Computed values

Formula, Space group, Method, E_f [eV per atom], experiment
LaSbS₂Br₂, P2₁/c, r2SCAN+rVV10, -1.53, -
chalcopyrite FeCuS₂, -, optB88-vdW, -0.44, "formation enthalpy -194.9 kJ/mol (chalcopyrite, 298.15 K)"
Ir₂Lu, Fd-3m, r2SCAN, -0.87, -
Heusler MnRh₂Ge, Fm-3m, r2SCAN, -0.57, -
tetragonal Ni₃P, -, rev-vdW-DF2, -0.44, "formation enthalpy -220.1 kJ/mol (tetragonal, 298 K)"
Mo₂FeRbO₈, P-3m1, HSE06, -1.99, -
hexagonal InGaO3, P63/mmc, HSE06, -1.79, -
pyrite-type SiAs2, Pa-3, revPBE+D3, -0.05, "SiAs2 (Pbam): formation enthalpy -11.1 kJ/mol (298 K, direct synthesis drop calorimetry)"
sulvanite NbCu₃Se₄, -, r2SCAN0, -0.74, -
hydroxyl topaz (Al₂SiO₆H₂), Pnma, PBE0, -2.51, -
Ca₅B₃O₉F, Cm, BLYP, -3.17, -
ZrO₂, P4₂/nmc, PBE0, -3.58, "ZrO2 (baddeleyite, P21/c): formation enthalpy -258.2 kcal/mol"
EuIrGe3, I4mm, HSE06, -0.62, -
CrB, Cmcm, "BEEF-vdW, with its ensemble's spread", -0.51, formation enthalpy -75.4 kJ/mol (orthorhombic)
In2BP3O12, P63/m, RPBE, -1.94, -
inverse spinel NiFe2O4, Imma, rev-vdW-DF2, -1.28, "NiFe2O4 (alloy, Fd-3m): formation enthalpy -1071 kJ/mol (298.15 K, assessed experimental thermochemistry)"
A15 AlNb₃, -, BEEF-vdW, -0.19, "formation enthalpy -0.2 eV/atom (powder, 298 K, Knudsen effusion vapour pressure)"
hemimorphite (Zn₄Si₂O₇(OH)₂·H₂O), -, r2SCAN+rVV10, -1.91, "formation enthalpy -3865 kJ/mol for Zn4Si2H4O10 (298.15 K, melt solution calorimetry)"
alpha-Cs3Sb2Cl9, P321, r2SCANh, -1.64, -
B2 AuTm, -, BEEF-vdW, -0.85, -
Mg3Al2Si3O12, Ia-3d, r2SCAN, -3.12, formation enthalpy -1484.9 kcal/mol (298 K)
Ba3MgSb2O9, P63/mmc, PBE, -2.26, -
SnCs₂I₆ double perovskite, -, PBE, -0.92, -
In₄P₆S₁₈, P2₁/c, PBEsol, -0.39, -